{"formula": "ScGe2SbTe5", "sg": "P3m1", "case": "+0.5% biaxial strain in the (0001) plane", "xc": "rev-vdW-DF2", "volume [Å³ per atom]": 29.3}
{"formula": "bcc Ca", "experimental value": "Ca (Fm-3m): volume 43.93 Å³/atom (298 K, diffraction)", "xc": "r2SCAN+D3(BJ)", "volume [Å³ per atom]": 42.5}
{"formula": "KAu₅", "sg": "P6/mmm", "experimental value": "volume 20.75 Å³/atom (diffraction)", "xc": "PBE", "volume [Å³ per atom]": 22.1}
{"formula": "In₅AlAs₆", "sg": "P3m1", "case": "-1.5% biaxial strain in the (0001) plane", "xc": "PET-MAD-S 1.6+D3(BJ) (machine-learned potential)", "volume [Å³ per atom]": 26.5}
{"formula": "Pb3S2Se", "sg": "Immm", "xc": "PET-MAD-S 1.6 (machine-learned potential)", "volume [Å³ per atom]": 27.7}
{"formula": "LuNi₄Sn", "sg": "F-43m", "case": "-1% biaxial strain in the (001) plane", "experimental value": "unstrained LuNi4Sn (F-43m): volume 14.18 Å³/atom (diffraction)", "xc": "MACE-MPA-0 (machine-learned potential)", "volume [Å³ per atom]": 14.1}
{"formula": "GaHF", "sg": "F-43m", "case": "at 12 GPa", "xc": "PBE", "volume [Å³ per atom]": 10.5}
{"formula": "ZrMo2ReS8", "sg": "P3m1", "xc": "PBE+D3(BJ)", "volume [Å³ per atom]": 18.3}
{"formula": "high quartz (SiO₂)", "experimental value": "volume 13.23 Å³/atom (diffraction)", "xc": "PBE", "volume [Å³ per atom]": 14.0}
{"formula": "InBNP", "sg": "R3m", "xc": "PBE+D3(BJ)", "volume [Å³ per atom]": 13.9}
{"formula": "MgZnO2", "sg": "P4/mmm", "xc": "r2SCAN", "volume [Å³ per atom]": 9.5}
{"formula": "Ga3AlSb4", "sg": "R3m", "case": "-2% uniaxial strain along [0001]", "xc": "RPBE", "volume [Å³ per atom]": 31.0}